DFT results

intermetallic Pt2Al in I4/mmm was studied in HSE06, where its volume per atom equals 14.5 Å³ per atom.

Within r2SCAN, potassium gadolinium telluride (KGdTe2) in R-3m is found to have a maximum local spin moment of 7.059 μ_B.

Within HSE06, intermetallic Ag8CuNi in Cmmm ((001) in-plane biaxial strain of -3%) is found to have a volume per atom of 16.0 Å³ per atom.

Within r2SCAN, ordered In0.2Al0.8N in I-4 is found to have a theoretical Eg of 3.36 eV. Experimentally, In0.2Al0.8N (alloy, P63mc) has a band gap of 4.44 eV (film, in the basal plane, 300 K, spectroscopic ellipsometry).

CGe2Si5 in P3m1 (+1.5% [11-20]/[1-100] shear strain) was studied in OFR2, where its density of electronic states g(E) within roughly 0.2 eV on either side of the Fermi level equals 0.068 states/eV per atom.

Within BEEF-vdW, lead silicide (Pb7Si3) in R3m is found to have a density of electronic states g(E) within roughly 0.2 eV on either side of the Fermi level of 0.460 states/eV per atom.

Within HSE06, tau-MnAl (-2.4% (110) biaxial strain, out-of-plane dimension fixed) is found to have a net spin moment of 1.81 Bohr magnetons per atom.

Within GAM, rubidium sodium copper oxide (RbNa2CuO2) in I4/mmm (remark: doubtful: it relaxed to a cell whose proportions differ from the given one's by over 8%) is found to have an elastic tensor component C44 of 0.26 GPa.

DyYV2O8 in I-4m2 was studied in HSE06, where its net spin moment equals 0.42 Bohr magnetons per atom.

Within HSE06, calcium tin oxide (Ca2SnO4) in Pbam ((001) in-plane biaxial strain of +1.5%) is found to have a theoretical Eg of 4.51 eV. Measurements on unstrained Ca2SnO4 (Pbam) find a band gap of 5.05 eV.

Within PBEsol, Sb2TlO4F in C2/m is found to have a transverse sound velocity vt of the polycrystalline aggregate of 1.686 km/s and a Debye temperature ΘD from the average sound velocity of 233.4 K.

intermetallic Pd5In in Cmmm was studied in PET-OMat-S (machine-learned potential), where its isotropic shear modulus μ (Hill approximation) equals 41.45 GPa, its Hill Young's modulus EH equals 113.7 GPa, its νH equals 0.372, its vL (polycrystal) equals 4.263 km/s, its transverse sound velocity vt of the polycrystalline aggregate equals 1.927 km/s and its Debye temperature ΘD from the average sound velocity equals 256.5 K.

Within HSE06+D3(BJ), TiMoSSe3 in P3m1 is found to have a density of electronic states g(E) within roughly 0.2 eV on either side of the Fermi level of 0.146 states/eV per atom, an isotropic shear modulus μ (Hill approximation) of 37.46 GPa, a Hill Young's modulus EH of 93.00 GPa, an elastic tensor component C11 of 186.2 GPa, an elastic tensor component C12 of 52.39 GPa and an elastic tensor component C13 of 14.46 GPa.

intermetallic V3Cr2W7 in Immm was studied in HSE12s, where its density of electronic states g(E) within roughly 0.4 eV on either side of the Fermi level equals 0.424 states/eV per atom.

In2Ga3BN6 in Pmm2 was studied in optB88-vdW, where its volume per atom equals 12.1 Å³ per atom.

palladium platinum germanide (Pd5PtGe3) in Amm2 was studied in r2SCAN, where its formation energy equals -0.52 eV per atom.